Computed values

tetragonal intermetallic GaMn (P4/mmm) (on the lattice of NiMn) was studied in DFT (LDA), where its DOS near EF (about ±0.4 eV) equals 1.339 states/eV per atom and its largest local magnetic moment (spin contribution) equals 1.040 μB.
Within DFT (LDA), Cr3GeO8 (Pmmm) (on the lattice of Cr3SiO8) is found to have a DOS near EF (about ±0.4 eV) of 0.369 states/eV per atom, a spin polarization ratio near the Fermi energy of 84.97 % and a largest local magnetic moment (spin contribution) of 2.004 μB.
Within PW91, hexagonal YMn6Sn6 (Y166) (P6/mmm) is found to have a DOS near EF (about ±0.4 eV) of 0.597 states/eV per atom, a spin polarization ratio near the Fermi energy of -17.86 % and a largest local magnetic moment (spin contribution) of 2.321 μB. As measured, it has an ordered moment of 1.95 μB (single crystal, for Mn, 1.5 K, single-crystal neutron diffraction).
Within DFT-PBE, tetragonal lead tin niobium oxide (Pb2SnNb3O9) (P4/mmm) is found to have a DOS near EF (about ±0.4 eV) of 0.345 states/eV per atom.
orthorhombic niobium zirconium molybdenum oxide (Nb2ZrMoO8) (Pmm2) (-3% uniaxial strain along [010]) was studied in r2SCAN+rVV10, where its DOS near EF (about ±0.4 eV) equals 0.817 states/eV per atom.
Within DFT (LDA), orthorhombic strontium manganese titanium selenide (SrMnTiSe4) (Imma) (+3% biaxial strain in the (001) plane) is found to have a DOS near EF (about ±0.4 eV) of 0.303 states/eV per atom, a spin polarization ratio near the Fermi energy of 47.98 % and a largest local magnetic moment (spin contribution) of 4.311 μB.
rhombohedral hafnium zirconium tin sulfide (Hf2Zr2SnS10) (R-3m) was studied in DFT (LDA), where its DOS near EF (about ±0.4 eV) equals 0.283 states/eV per atom.
ZrVSe4 (Pc) was studied in LAK, where its DOS near EF (about ±0.4 eV) equals 0.240 states/eV per atom, its spin polarization ratio near the Fermi energy equals 66.83 % and its largest local magnetic moment (spin contribution) equals 1.584 μB.
hexagonal C2GeTi3 (P63/mmc) (-2.4% biaxial strain in the (0001) plane) was studied in DFT-PBE, where its DOS near EF (about ±0.4 eV) equals 0.323 states/eV per atom, its strain-induced change in total energy equals 18.80 meV per atom and its mean in-plane normal stress in the tension-positive convention equals -10.34 GPa.
Within DFT-PBEsol, Fe5B2P (I4/mcm) (+4.5% biaxial strain in the (001) plane) is found to have a DOS near EF (about ±0.4 eV) of 0.950 states/eV per atom, a spin polarization ratio near the Fermi energy of -41.23 %, a largest local magnetic moment (spin contribution) of 1.975 μB and a mean in-plane normal stress in the tension-positive convention of 12.33 GPa. In the lab, unstrained Fe5B2P (tetragonal, I4/mcm) shows an ordered moment of 1.73 μB (for Fe, magnetization).
Within DFT-r2SCAN, orthorhombic tantalum tungsten nitride (TaWN2) (Pmm2) (+1.5% biaxial strain in the (001) plane, other dimensions held) is found to have a DOS near EF (about ±0.4 eV) of 0.396 states/eV per atom, a strain-induced change in total energy of 13.51 meV per atom and a mean in-plane normal stress in the tension-positive convention of 13.30 GPa.
monoclinic tungsten niobium tin sulfide (WNb2SnS8) (C2/m) (on the lattice of WTi2SnS8) was studied in TPSS, where its DOS near EF (about ±0.4 eV) equals 0.396 states/eV per atom.